r²SCAN gives the magnesium vanadium oxide MgVO₃ (Pnma, orthorhombic) an average volume per atom of 11.4 Å³/atom. Experimentally, MgVO3 (Cmmm) has a volume of 13.88 Å³/atom (diffraction).
r²SCAN predicts that the calcium platinum silicide CaPtSi (P2₁/c, monoclinic) has an average volume per atom of 19.9 Å³/atom.